r²SCAN gives BaZnW2Te6 in P-1, no. 2 a ρ_calc of 7.03 g/cc, a decomposition energy (negative if stable) of 68 meV/atom, an energy of cohesion of 3.85 eV per atom and a density of states at the Fermi level of 0.16 per eV per atom.

r²SCAN gives ScNi2Al2Si in Cmmm, no. 65 (no spin) an enthalpy of formation of -0.68 eV per atom.

r²SCAN gives BaAlSn3 in Pnma, no. 62 a ρ_calc of 5.67 g/cc, a decomposition energy (negative if stable) of 74 meV/atom, an energy of cohesion of 3.43 eV per atom and a density of states at the Fermi level of 0.37 per eV per atom.

In the lab, SrMgF4 (P21) shows a volume of 13.31 Å³/atom (298 K, diffraction). r²SCAN predicts that SrMgF4 in Cmc21 has a mean atomic volume of 13.3 Å³ per atom.

r²SCAN predicts that MgTiCo2B8 in Amm2 has a rigidity modulus of 160 GPa and an E-modulus of 392 GPa.

r2SCAN+rVV10 gives ordered KCrTe1.75Se0.25 in R3m, no. 160 an enthalpy of formation of -0.84 eV per atom.

r²SCAN predicts that the (1 2 1) face of CuScSiS4 in I-4, no. 82 has a surface energy per unit area of 0.41 J m-2.

GGA-PBEsol gives C14 TiMn2 a calculated electronic band gap of 0.00 eV.

r²SCAN predicts that ZrSnGe in P4/mmm, no. 123 has an enthalpy of formation of -0.31 eV per atom.

r²SCAN predicts that TiFe2Ga4 in I4/mmm has a ρ_calc of 6.61 g/cc, an energy of cohesion of 3.74 eV per atom and a density of states at the Fermi level of 0.488 per eV per atom.

GGA-PBEsol predicts that HfTi2Cr3Ge3 in Amm2, no. 38 has a mean atomic volume of 14.6 Å³ per atom.

r²SCAN predicts that Sr2TaP2 in P-421m, no. 113 has a mean atomic volume of 25.1 Å³ per atom.

r2SCANh gives Na2NiH6 in Fm-3m, no. 225 a calculated electronic band gap of 4.11 eV.

r2SCAN+U predicts that NiSi2O5 in Pbcn, no. 60 has a ρ_calc of 3.68 g/cc and a decomposition energy (negative if stable) of 71 meV/atom.

PET-OMat, harmonic, on a structure that the potential relaxed and DFT didn't predicts that PtAu2ZrO5 in Pmn21 has a minimum optical mode frequency at Γ from a machine-learning force field (MLFF, imaginary modes negative) of 2 cm⁻¹, a highest Γ-point phonon frequency without LO-TO splitting (machine-learning potential) of 763 cm⁻¹, a lowest vibrational wavenumber among modes that double the unit cell (machine-learned force field, negative when imaginary) of 1 cm⁻¹, a wavenumber of the largest imaginary mode from a machine-learned force field (written as negative, 0 if absent) of 0 cm⁻¹, a maximum phonon frequency (machine-learning potential) of 781 cm⁻¹ and a ⟨ωph⟩ (ML potential) of 312 cm⁻¹.

r²SCAN gives Pt2IrO6 in Pmn21 a net spin moment of 0.00 μ_B/atom.